Calculated properties

## orthorhombic CuCo2Ge2 (Pmma)
PBE results
volume: 13.0 Å³ per atom

## tetragonal CaLa (P4/mmm), superlattice with 1/1 periodicity
PBE+D3 results
volume: 37.7 Å³ per atom

## tetragonal AlGaPAs (P-4m2), superlattice with 4/4 periodicity
GFN1-xTB (tight binding) results
volume: 22.2 Å³ per atom

## Mo2SSeTe2 (P3m1)
PBE+D3(BJ) results
volume: 21.0 Å³ per atom

## rock-salt CsBr (Fm-3m)
r2SCAN results
volume: 49.0 Å³ per atom

## orthorhombic HfZrV2Si2Ge2 (Pmm2), superlattice with 1/1 periodicity
MACE-MPA-0 (machine-learned potential) results
remark: doubtful: it relaxed to a cell whose proportions differ from the given one's by over 8%
volume: 16.7 Å³ per atom

## tetragonal Li2NaSi (I4/mmm)
PET-MAD-S 1.6 (machine-learned potential) results
volume: 17.1 Å³ per atom

## HfZrTi2Ge4 (Pmm2), 2 + 2 superlattice
LDA results
volume: 16.7 Å³ per atom

## Nb4AsP3 (Cm)
PBE results
volume: 16.4 Å³ per atom

## rhombohedral InGaO3 (R3c)
PBEsol results
volume: 11.1 Å³ per atom
experiment: InGaO3 (P63/mmc): volume 11.42 Å³/atom (diffraction)

## Cu
LDA results
volume: 10.9 Å³ per atom
experiment: volume 11.81 Å³/atom (diffraction)

## trigonal AlB2N3 (P3m1)
r2SCAN results
volume: 7.4 Å³ per atom